DFT results

Mn2FeSb2 (P3m1) / r2SCAN / cell volume per atom 18 Å^3/atom
La3BiSe3 (Pm-3m) / r2SCAN+rVV10 / crystal density 5.91 g/cm^3 / decomposition energy (negative if stable) 280 meV/atom / crystal binding energy relative to isolated atoms 5.11 eV atom⁻¹
CeHgV2O8 (I-4m2) / r2SCAN / formation energy -2.5 eV atom⁻¹
KTl8InS6 (I4/m) / r2SCAN+rVV10 / crystal density 7.57 g/cm^3 / crystal binding energy relative to isolated atoms 3.12 eV atom⁻¹
BaSc2OF6 (Cmmm) / r2SCAN / cell volume per atom 14 Å^3/atom
Sr2NbN3 (C2/c) / HSE06 / cell volume per atom 18 Å^3/atom
L12 FeNi3 / r2SCAN / cell volume per atom 11 Å^3/atom; vs experiment: volume 11.14 Å³/atom (diffraction)
Rh4Sn3Sb6Se3 (R3) / HSE06 / computed E_gap 0.4 eV
Na2Li3B5O10 (P21/c) / HSE06 / formation energy -2.4 eV atom⁻¹
ZrIr3B (Pm-3m) / r2SCAN / crystal density 15.78 g/cm^3 / decomposition energy (negative if stable) 193 meV/atom / crystal binding energy relative to isolated atoms 7.27 eV atom⁻¹ / electronic density of states at the Fermi level N(EF) 0.07 per eV per atom
LaMn2Be2 (I4/mmm) / r2SCAN / formation energy 0.1 eV atom⁻¹
NiCo2Se2 (I4/mmm) / r2SCAN / net spin moment 1.0 μ_B/atom
Tl2MgO4 (P4122) / r2SCAN / net spin moment 0.0 μ_B/atom
Ba2ClF3 (P4mm) / r2SCAN+rVV10 / formation energy -3.9 eV atom⁻¹
AgWF8 (P21/m) / r2SCAN+U / cell volume per atom 16 Å^3/atom
USb2O6 (C2/m) / r2SCAN+D4 / Sb s character of the valence band edge 27 %
BeB5P3 (R3m) / PBE / computed E_gap 0.1 eV
Rb3IrBr6 (P21/c) / r2SCAN+rVV10 / net spin moment 0.0 μ_B/atom
Hf3Ta2Ir3C (P63/mcm) / r2SCAN / computed E_gap 0.0 eV
Ge2W5As2Te10 (P-6m2) / r2SCAN+rVV10 / cell volume per atom 25 Å^3/atom
Mn7Fe2Sb8 (Cm) / r2SCAN / site magnetic moment (max.) 3.92 μB / saturation magnetic polarisation Js 1.04 T / magnitude of the spin polarisation of the Fermi-level density of states 11 % / energy by which FM order is favored over the best competing order 11 meV per magnetic atom
RbLiMn2P2 (P4/nmm) / r2SCAN+rVV10 / cell volume per atom 20 Å^3/atom
TaV3Re4 (Im-3m) / r2SCAN / net spin moment 0.0 μ_B/atom
Re2Ni3Ir4 (P4/mmm) / r2SCAN / crystal density 18.48 g/cm^3 / crystal binding energy relative to isolated atoms 6.51 eV atom⁻¹ / electronic density of states at the Fermi level N(EF) 0.73 per eV per atom
HfTaB4 (P6/mmm) / r2SCAN / crystal density 11.78 g/cm^3 / crystal binding energy relative to isolated atoms 7.40 eV atom⁻¹ / electronic density of states at the Fermi level N(EF) 0.20 per eV per atom
Y3RuAl5 (P-62m) / r2SCAN / formation energy -0.6 eV atom⁻¹
V(OH)Br (I41md) / r2SCAN+U / crystal density 3.99 g/cm^3 / decomposition energy (negative if stable) 80 meV/atom
Tm4Ag9In3 (Pm-3m) / PBE / cell volume per atom 21 Å^3/atom
LuSc3(BO3)4 (R32) / r2SCAN / crystal density 4.24 g/cm^3 / decomposition energy (negative if stable) 27 meV/atom / crystal binding energy relative to isolated atoms 7.02 eV atom⁻¹
Cs6InAs3 (P21/m) / PBE / cell volume per atom 43 Å^3/atom; vs experiment: volume 39.83 Å³/atom (diffraction)
MgTeO3 (P63mc) / PBE / net spin moment 0.0 μ_B/atom
YRhSi3 (I4mm) / r2SCAN / bulk modulus B 130 GPa